Calculations on RbK2Bi2InS6 in No. 164 with r²SCAN+rVV10 yield a calculated density of 4.70 g cm⁻³, a ΔE vs. competing phases of 26 meV atom⁻¹ and a cohesive energy per atom of 3.41 eV atom⁻¹.
With r2SCAN, we obtain for 1T-rhodium ditelluride a width of the energy window where the principal components of Re ε differ in sign of 0.00 eV, a CIE 1976 a,b chroma of 2, a CIE 1976 lightness (L*) of 81, a red–green coordinate a* of -2, a colour coordinate b* of 0.0 and a smallest principal value of ħω_p of 4.58 eV.
With r²SCAN+rVV10, we obtain for HgW2Se4 in No. 164 an enthalpy of formation of -0.5 eV atom⁻¹.
Calculations on Mn2ZrAl in No. 225 with r2SCAN yield a calculated density of 5.87 g cm⁻³, a ΔE vs. competing phases of 125 meV atom⁻¹, a cohesive energy per atom of 4.14 eV atom⁻¹ and a DOS at the Fermi level of 0.76 per eV per atom.
Calculations on Zn2GeSiSb4 in No. 82 with HSE06 yield a calculated minimum vertical gap between the valence and conduction bands of 0.85 eV, a calculated electronic band gap Eg with SOC included of 0.54 eV, a calculated density of 5.31 g cm⁻³ and a ΔE vs. competing phases of 35 meV atom⁻¹.
Calculations on SiS in Cmc21 with Boltzmann equation in r²SCAN+D4 yield a wave-like tunneling fraction of the lattice thermal conductivity at 300 K from the Boltzmann transport equation with r2SCAN of 1.00 %, a directionally averaged lattice thermal conductivity κL at 300 K from the r2SCAN phonon BTE of 10.43 W m-1 K-1, a mode-averaged phonon linewidth normalized by frequency at 300 K in r2SCAN with van der Waals corrections of 2.9 %, a smallest principal value of the lattice thermal conductivity tensor at 300 K from r²SCAN with van der Waals interactions of 0.98 W m-1 K-1 and a ratio of maximum to minimum directional lattice thermal conductivity at 300 K from the Boltzmann transport equation with the r2SCAN functional of 16.64.
With r2SCAN, we obtain for KBaIn2Nb4O12 in R-3m an enthalpy of formation of -2.6 eV atom⁻¹.
With r2SCAN, we obtain for CsCl-type iron monosilicide a shear modulus μ of 138 GPa and a modulus of elasticity in tension of 355 GPa. In the lab, FeSi (P213) shows a shear modulus of 116.5 GPa (ultrasonic interferometry with synchrotron X-rays) and a Young's modulus of 310 GPa.
With r2SCAN, we obtain for SrBi2Ti2Nb2O12 in No. 115 a variation of reflectance R with polarisation at 633 nm of 2 points, an avg. imaginary dielectric constant from band-to-band transitions (800–2500 nm) of 4.8, a spectrally averaged (700–1350 nm) volume-normalised absorption of a small nanosphere in water of 28.5 μm² per μm³ and a spectrally averaged (400–700 nm) volume-normalised absorption of a small nanosphere in water of 5.8 μm² per μm³.
Calculations on SrCaCo2N2 in No. 47 (temperature: 300) with Boltzmann equation in PET-OMat, on a structure that the potential relaxed and DFT didn't (remark: without scattering by spins) yield a phononic thermal conductivity κph parallel to the crystallographic b axis at 300 K from the BTE with a machine learning potential (MLP) of 8.95 W m-1 K-1 and a lattice contribution to the c-axis thermal conductivity at 300 K from Boltzmann transport theory with a machine learning potential (MLP) of 57.40 W m-1 K-1.
Calculations on HgBeSe2 in I-42d (temperature: 300) with HSE06 yield a largest principal value of the lattice thermal conductivity tensor at 300 K (HSE06, phonon BTE) of 2.17 W m-1 K-1, an isotopically pure mean κL at 300 K (HSE06, BTE) of 2.11 W m-1 K-1, a HSE06-BTE ratio of four-phonon to total scattering for heat-conducting modes at T = 300 K of 22.3 %, a Λ at κ_cum/κL = 0.5 (HSE06 phonon BTE, 300 K) of 106.8 nm, a lattice thermal conductivity κa at 300 K (Boltzmann transport, HSE06 hybrid functional) of 2.17 W m-1 K-1 and a κ_lat along the b axis at 300 K from the phonon Boltzmann equation in HSE06 of 2.17 W m-1 K-1.
Calculations on Tl2CaS2 in R-3m with HSE06 yield a minimum vertical separation between the two lowest conduction bands near the CBM (HSE06, up to 5 eV) of 0.63 eV and a heavier-carrier mean m* from HSE06 of 1.00 m0.